Sc2GaAlO6 (Cm), -1.5% uniaxial strain along [100] / DFT-PBEsol / calculated direct band gap 2.845 eV
K2PdC2 (P-3m1), -1.5% biaxial strain in the (10-10) plane / WC / calculated direct band gap 1.268 eV; vs experiment: unstrained K2PdC2 (P-3m1): smallest direct gap 2.55 eV (powder, diffuse reflectance)
ordered Cd0.5Hg0.5S (R3m), -1.2% biaxial strain in the (0001) plane / HSE06@PBE / calculated direct band gap 1.031 eV
Rb2Ge2Br3I3 (Cm), on the lattice of Cs2Ge2Br3I3 / HSE06@PBE / calculated direct band gap 0.856 eV
Al3Nb3N8 (Pm) / DFT-PBEsol / calculated direct band gap 1.113 eV
BaSrTi2O6 (P4/mmm), +2.4% biaxial strain in the (100) plane / PBE0 / calculated direct band gap 4.127 eV; vs experiment: BaSrTi2O6 (alloy, Pm-3m): smallest direct gap 3.96 eV (film, optical transmittance)
In2GaAlO6 (P-6m2), -1.5% biaxial strain in the (0001) plane / GW (G0W0@PBE) / calculated direct band gap 3.965 eV
cubic K2SnCl6 / DFT (LDA) / calculated direct band gap 2.060 eV
B3Ta3N8 (Pm) / DFT (LDA) / calculated direct band gap 1.314 eV
Sn2CN4 (Aea2) / PBE0@PBE / calculated direct band gap 3.679 eV
HfZrTi2O8 (C222) / DFT-HSE06 / calculated direct band gap 3.695 eV
PbSiCl6 (C2), -2.4% uniaxial strain along [100] / HSE06@PBE / calculated direct band gap 4.728 eV
Si3CO8 (C2) / HSE06@PBE / calculated direct band gap 7.863 eV
SnSSe, 2D form / DFT-HSE06 / calculated direct band gap 1.382 eV
AlAs / r2SCAN+D4 / calculated direct band gap 2.721 eV; vs experiment: smallest direct gap 3.0 eV (zincblende)
Ba2ZrTiO6 (P4/mmm), -0.8% uniaxial strain along [001] / DFT-HSE06 / calculated direct band gap 3.780 eV
ScIn2GaN4 (P3m1) / DFT-HSE06 / calculated direct band gap 1.822 eV
MgGeNP (P3m1), +2% uniaxial strain along [11-20] / DFT-PBEsol / calculated direct band gap 1.786 eV
BaFCl (P4/nmm), +0.75% biaxial strain in the (001) plane / DFT-PBE / calculated direct band gap 5.421 eV
K3As (Fm-3m) / DFT-HSE06 / calculated direct band gap 1.393 eV
zinc-blende CuCl (F-43m), +1.5% biaxial strain in the (110) plane, other dimensions held / DFT-HSE06 / calculated direct band gap 2.297 eV; vs experiment: unstrained CuCl (F-43m): band gap 3.3 eV (approximate)
In5Al3N8 (C2/m), C2/m order with 50% unlike pairs / vdW-DF2 / calculated direct band gap 1.405 eV
LiBiO3 (R-3), on the lattice of LiNbO3 / DFT-PBEsol / calculated direct band gap 1.543 eV; vs experiment: unstrained LiBiO3 (Pccn): optical gap 1.7 eV (diffuse reflectance)
ordered Sn0.5Ge0.5Se (Pmc21), -0.75% biaxial strain in the (001) plane / HSE06@PBE / calculated direct band gap 1.377 eV